Calculated properties

| Crystal | Symmetry | System | measured | Method | Remark | Result |
|---|---|---|---|---|---|---|
| tetragonal Ta2Ni3 intermetallic | P4/nmm, tetragonal | -0.5% (001) biaxial strain | - | DFT (r2SCAN) | - | density of states within about 0.2 eV of the Fermi level 0.436 states/eV per atom; energy relative to the unstrained cell 0.858 meV/atom; mean in-plane stress, positive in tension -1.917 GPa |
| orthorhombic VGeO4 | Pmmn, orthorhombic | - | - | hybrid DFT (HSE06) | doubtful | electron effective mass 3.07 m_e |
| rhombohedral titanium tin telluride (TiSn2Te6) | R-3, rhombohedral | - | - | r2SCAN+D3(BJ) | - | volume 30.4 Å³/atom |
| orthorhombic perovskite CaVO3 | - | - | - | DFT (PBEsol) | - | bulk modulus 202 GPa |
| CoSCl | C2/m | - | - | r2SCAN+rVV10 | - | density 3.994 g/cm³; mean distance to the nearest neighbour 2.239 Å; lattice constant a 12.42 Å; lattice constant b 3.234 Å; lattice constant c 5.839 Å; β of the conventional cell 116.3 ° |
| orthorhombic La4GePTe2 | Imma, orthorhombic | ordered Imma structure with 62% unlike-atom pairs | - | DFT (r2SCAN) | - | volume 31.7 Å³/atom |
| monoclinic carbon tetrafluoride | C2/c, monoclinic | - | volume = 13.32 Å³/atom (diffraction) | PET-OMAD-S+D3(BJ) (machine-learned potential) | - | volume 14.8 Å³/atom |
| Ti5In | Cmmm | +0.75% uniaxial strain along [010] | - | DFT (PBEsol) | - | volume 17.2 Å³/atom |
| 1T-PtSe2 | P-3m1 | +2.25% shear strain between [1-100] and [11-20] | PtSe2 (1T, P-3m1): band gap = 0.62 eV (film, bilayer, scanning tunneling spectroscopy) | LAK | - | calculated band gap 0.00 eV |
| tetragonal CrRh2Ni9 intermetallic | P4/mmm, tetragonal | - | - | SevenNet-l3i5 (machine-learned potential) | - | shear modulus (Hill average) 76.55 GPa; Young's modulus (Hill average) 204.1 GPa; elastic constant C11 271.7 GPa; elastic constant C12 168.0 GPa; elastic constant C13 175.1 GPa; elastic constant C33 257.9 GPa |
| tetragonal Cu2SnSiP4 | I-4, tetragonal | - | - | PET-OMAD-S (machine-learned potential) | - | lowest optical phonon at the zone centre (negative if imaginary) 87.53 cm⁻¹ |
| monoclinic Fe2S3N | C2/m, monoclinic | ordered C2/m structure with 0% unlike-atom pairs | - | DFT (r2SCAN) | - | density of states within about 0.4 eV of the Fermi level 0.242 states/eV per atom; spin polarisation near the Fermi level -65.62 %; largest spin moment on one atom 1.665 μB; energy relative to the Pm order 25.49 meV/atom |
| orthorhombic Au2SiSTe2 | Fmm2, orthorhombic | at the lattice parameters of In2SiSTe2 | - | OFR2 | doubtful | density of states within about 0.2 eV of the Fermi level 0.468 states/eV per atom |
| orthorhombic tin lead cadmium sulfide (Sn2PbCdS4) | Cmmm, orthorhombic | - | - | PET-OMat-S (machine-learned potential) | - | lowest optical phonon at the zone centre (negative if imaginary) -64.88 cm⁻¹ |
| orthorhombic Hf4Fe4Cu2Rh2AlIn3 | Fmm2, orthorhombic | +1% (001) biaxial strain | - | DFT (PBEsol) | doubtful | largest spin moment on one atom 1.192 μB |
| trigonal Ru2CoCu5 intermetallic | P3m1, trigonal | - | - | DFT (PBEsol) | - | formation energy 0.17 eV/atom |
| orthorhombic zirconium titanium carbide (ZrTi2C3) | Immm, orthorhombic | applied [100]–[001] shear of +3.6% | - | DFT (r2SCAN) | - | mean distance to the nearest neighbour 2.162 Å; shortest distance from Ti to its first shell of neighbours 2.134 Å; longest distance from Ti to its first shell of neighbours 2.281 Å |
| trigonal SrTeWO6 | P3, trigonal | at the lattice parameters of BaTeWO6 | - | mTASK | - | calculated smallest direct gap 4.166 eV |
| rhombohedral titanium bismuth aluminum oxide (TiBi2AlO6) | R3, rhombohedral | - | - | DFT (PBEsol) | - | volume 11.6 Å³/atom |
| monoclinic C2H8ZnN2O4Te2 | P2_1/c, monoclinic | under 8 GPa pressure | - | revM11 | - | calculated smallest direct gap 8.293 eV |
| rhombohedral scandium silver vanadium sulfide (Sc3Ag3VS8) | R-3m, rhombohedral | - | - | DFT (PBEsol) | - | formation energy -1.11 eV/atom |
| V3Cr3Sb2 | R32 | at 5 GPa | - | rSCAN | - | density of states within about 0.2 eV of the Fermi level 0.750 states/eV per atom |
| cubic copper nitride | - | applied [001]–[110] shear of +1.8% | unstrained Cu3N (Pm-3m): band gap = 1.75 eV | LDA (VWN) | doubtful: the gap is so narrow that the bands may be crossed or inverted | calculated band gap 0.09 eV |
| tetragonal iron indium sulfide | I-4, tetragonal | - | - | HSE12 | - | magnetic moment 0.57 μB/atom |